DFT results

With HSE06, we obtain for TiRhAg (C2/c) a volume of 15.4 Å³ per atom.
With PBEsol, we obtain for ScNi₄Cu (F4̄3m) (at 4 GPa) a density of states within about 0.2 eV of the Fermi level of 1.015 states/eV per atom.
Calculations on Sc₂Te (I4/mmm) (+3% biaxial strain in the (001) plane, other dimensions held) with PET-OMat-S (machine-learned potential) (remark: without LO-TO splitting) yield a highest zone-center phonon frequency of 248 cm⁻¹.
With HSE06+D3(BJ), we obtain for NbZrS2Te2 (Cm) a density of states within about 0.2 eV of the Fermi level of 0.377 states/eV per atom, a shear modulus (Hill average) of 33.60 GPa, a Young's modulus (Hill average) of 80.40 GPa and a Poisson's ratio (Hill average) of 0.196.
With HSE06, we obtain for InAl₃AsSb₃ (Cm) (at 3 GPa) a lattice constant a of 14.14 Å, a lattice constant b of 4.269 Å, a lattice constant c of 7.406 Å, a density of 4.796 g/cm³, a mean distance to the nearest neighbour of 2.557 Å and a shortest distance from As to its first shell of neighbours of 2.443 Å.
Calculations on Pd3Pt2AuIn6 (Immm) with PBEsol yield a bulk modulus of 137 GPa.
Calculations on W₄Ag (I4/m) with EAM (force field) yield an elastic constant C44 of 133.2 GPa, a Poisson's ratio (Hill average) of 0.295, a longitudinal speed of sound in a polycrystal of 4.946 km/s, a transverse speed of sound in a polycrystal of 2.666 km/s and an elastic Debye temperature of 347.9 K.
Calculations on LuSc₃N₄ (P4/mmm) with r²SCAN yield a formation energy of -2.17 eV per atom.
With PBEsol, we obtain for Ta₂Nb₂VN₅ (P3m1) an elastic constant C33 of 841.7 GPa, an elastic constant C44 of 239.9 GPa, a Poisson's ratio (Hill average) of 0.218, a longitudinal speed of sound in a polycrystal of 7.844 km/s, a transverse speed of sound in a polycrystal of 4.711 km/s and an elastic Debye temperature of 714.6 K.
With PBEsol, we obtain for Mo₂RhAg (Pmmm) a volume of 15.0 Å³ per atom.
Calculations on Ca₂ZnNi₂ (Immm) (+1.6% biaxial strain in the (100) plane) with HSEsol yield a lowest optical phonon at the zone centre (negative if imaginary) of 99.42 cm⁻¹.
Calculations on CsLaS2 (R3m) with WC yield a volume of 31.7 Å³ per atom.
With PBEsol, we obtain for WRh2Al3 (P4/mmm) a density of states within about 0.2 eV of the Fermi level of 0.632 states/eV per atom, a shear modulus (Hill average) of 74.71 GPa, a Young's modulus (Hill average) of 200.2 GPa, an elastic constant C11 of 272.0 GPa, an elastic constant C12 of 205.2 GPa and an elastic constant C13 of 168.0 GPa.
Calculations on HfGe₃O₈ (Pm) with LDA yield a calculated smallest direct gap of 3.266 eV.
With PBEsol, we obtain for RbK₂LaBr₆ (R3) (+1% biaxial strain in the (0001) plane, other dimensions held) an energy relative to the unstrained cell of 0.790 meV/atom and a mean in-plane stress, positive in tension of 0.305 GPa.
With r²SCAN, we obtain for TiNb2N3 (Cm) a mean distance from the Ti site to its 6 nearest neighbours of 2.194 Å.
With r2SCAN+rVV10, we obtain for 3R-TaS₂ (-2% biaxial strain in the (0001) plane) a volume of 18.9 Å³ per atom. Experimentally, unstrained TaS2 (Fmm2) has a volume of 35.06 Å³/atom (diffraction).
Calculations on Sr₄ZnCdAs₄ (Cm) with r²SCAN yield a mean electron effective mass of 0.13 electron masses.
Calculations on rhombohedral Ni₃C (+2% uniaxial strain along [11-20]) with r²SCAN yield a volume of 9.6 Å³ per atom.
Calculations on La2NiP2 (I4/mmm) with HSE12 yield a volume of 24.9 Å³ per atom.
With HISS, we obtain for CaRu₂P₂ (I4/mmm) a calculated band gap of 0.00 eV.
Calculations on Ta₂W₃Mn (R3̄m) with HSE06 (remark: doubtful) yield a bulk modulus of 238 GPa.
With PBEsol, we obtain for Sc2AsO2 (I4/mmm) a density of 4.405 g/cm³, a mean distance to the nearest neighbour of 2.268 Å, a lattice constant a of 3.527 Å, a lattice constant c of 11.93 Å and a mean distance from the Sc site to its 4 nearest neighbours of 2.043 Å.
Calculations on GaAl₂B₂As₅ (R3m) with PBEsol (remark: doubtful: the gap is so narrow that the bands may be inverted) yield a mean electron effective mass of 0.23 electron masses.
With PBEsol+D3, we obtain for InAlBP₃ (Cm) a bulk modulus of 96 GPa.
Calculations on IrRhZnGa (F4̄3m) (+3% biaxial strain in the (110) plane, other dimensions held) with r²SCAN yield a lowest optical phonon at the zone centre (negative if imaginary) of 135.0 cm⁻¹.
With PBEsol, we obtain for FeRhNi4 (Amm2) a longitudinal speed of sound in a polycrystal of 6.040 km/s, a transverse speed of sound in a polycrystal of 3.096 km/s and an elastic Debye temperature of 461.9 K.
Calculations on Sn₃Si₂Ge (Imm2) (-1.5% biaxial strain in the (001) plane, other dimensions held) with PBEsol yield an energy relative to the unstrained cell of 5.452 meV/atom and a mean in-plane stress, positive in tension of -2.197 GPa.
With PBEsol, we obtain for KLi₂SbSe₃S (Cm) a formation energy of -0.81 eV per atom.
With PBEsol+DMFT, we obtain for NbVBr6 (I4/mmm) a largest lasting moment of a d shell in the paramagnet of 2.890 μB and a largest instantaneous moment of a d shell of 3.020 μB.
With PBEsol, we obtain for Gd₂Ni₂Si₅Ge (Amm2) a lowest optical phonon at the zone centre (negative if imaginary) of 84.56 cm⁻¹.
Calculations on SrPt₂B₂C (I4/mmm) with PET-OMat-S (machine-learned potential) yield a bulk modulus of 178 GPa.